DFT results

With r²SCAN+rVV10, we obtain for Rb₃BiPu₂Se₆ in No. 12 a ΔE_f of -1.52 eV per atom.
Calculations on RuHBr₄ in No. 15 with r²SCAN+rVV10 yield a ΔE_f of -0.31 eV per atom.
With r²SCAN, we obtain for Fe₃Co₂Al₃ in No. 160 a ΔE_f of -0.25 eV per atom.
With r²SCAN, we obtain for Y₄CSe₃ in No. 139 a ΔE_f of -1.65 eV per atom.
Calculations on SrInSn₄ in No. 216 with r²SCAN yield a ΔE_f of -0.17 eV per atom.
With r²SCAN, we obtain for BaLa2CuO5 in I4/mcm a ΔE_f of -2.83 eV per atom.
With r²SCAN, we obtain for Cr₃Ni₁₂Zn in No. 123 a ΔE_f of -0.02 eV per atom.
With r²SCAN+rVV10, we obtain for IrTe₂ in No. 5 a ΔE_f of -0.31 eV per atom.
Calculations on Ga₃Sn in No. 139 with r²SCAN yield a ΔE_f of 0.20 eV per atom.
Calculations on Ni₇As in No. 225 with r²SCAN yield a ΔE_f of -0.05 eV per atom.
With r²SCAN, we obtain for VNi₆Zn in No. 123 a ΔE_f of -0.20 eV per atom.
Calculations on TaNbRuPt in No. 47 with r²SCAN yield a ΔE_f of -0.49 eV per atom.
Calculations on K₂BaSrCl₆ in No. 14 with r²SCAN+rVV10 yield a ΔE_f of -2.64 eV per atom.
Calculations on ordered Ba₀.₂₅Sr₀.₇₅Pd₂ in No. 160 with r²SCAN yield a ΔE_f of -0.65 eV per atom.
With r²SCAN, we obtain for Sr₂Ag₄Zn₃Ga in No. 115 a ΔE_f of -0.23 eV per atom.
Calculations on Ca2PuO5 in C2/c with r²SCAN yield a ΔE_f of -3.07 eV per atom.
Calculations on Zr₅GaSn₂ in No. 140 with r²SCAN yield a ΔE_f of -0.64 eV per atom.
Calculations on La₅Zn₃ in No. 140 with r²SCAN yield a ΔE_f of -0.20 eV per atom.
With r²SCAN, we obtain for TlAg₂PO₄ in No. 23 a ΔE_f of -1.39 eV per atom.
With r²SCAN+rVV10, we obtain for C₆H₁₆Cl₂GeN₈ in No. 15 a ΔE_f of -0.11 eV per atom.
With r²SCAN, we obtain for CaAl₁₂O₁₉ in No. 186 a ΔE_f of -3.31 eV per atom. Measurements on CaAl12O19 (P63/mmc) find a formation enthalpy of -10720 kJ/mol (298 K, alkali borate solution calorimetry at 1063 K).
Calculations on W3Mo13 in Amm2 with r²SCAN yield a ΔE_f of 0.00 eV per atom.
Calculations on YScCu in No. 62 with r²SCAN yield a ΔE_f of -0.18 eV per atom.
Calculations on C₈H₇FO₂ in No. 14 with r²SCAN+rVV10 yield a ΔE_f of -0.37 eV per atom.